Computed values

LaIrGe₃ (lanthanum iridium germanide) [No. 107] was studied in r2SCAN, where its volume per atom equals 20.0 Å^3/atom.

Within r²SCAN+rVV10, Na₂SnTeO₆ [No. 14] is found to have a volume per atom of 11.3 Å^3/atom. Experimentally, Na2SnTeO6 (P21/c) has a volume of 11.35 Å³/atom (diffraction).

YO(NO₃) [No. 54] was studied in r²SCAN+rVV10, where its volume per atom equals 11.4 Å^3/atom.

Ac₂PtAs (actinium platinum arsenide) [No. 123] was studied in r2SCAN, where its volume per atom equals 31.8 Å^3/atom.

Within r²SCAN+rVV10, TiPd intermetallic [No. 123] is found to have a volume per atom of 15.3 Å^3/atom. When TiPd (Pm-3m) is measured, the volume is 16.08 Å³/atom (diffraction).

Within r2SCAN, elpasolite Cs2KInF6 [Fm-3m] is found to have a volume per atom of 19.9 Å^3/atom.

Within r2SCAN, Pt2InSn2 [P-3m1] is found to have a volume per atom of 21.5 Å^3/atom.

Within r2SCAN, Rh₃PbGe₂ (rhodium lead germanide) [No. 14] is found to have a volume per atom of 16.7 Å^3/atom.

Within r2SCAN, NaHf3P4 [R-3m] is found to have a volume per atom of 19.5 Å^3/atom.

Within r2SCAN, GdZrP (gadolinium zirconium phosphide) [No. 139] is found to have a volume per atom of 21.3 Å^3/atom.

KZrSe₂F [No. 11] was studied in r²SCAN+rVV10, where its volume per atom equals 24.8 Å^3/atom.

Tl₂Ca₃O₆ (thallium calcium oxide) [No. 5] was studied in r2SCAN, where its volume per atom equals 14.9 Å^3/atom. As measured, Tl2Ca3O6 (Pbam) has a volume of 14.08 Å³/atom (diffraction).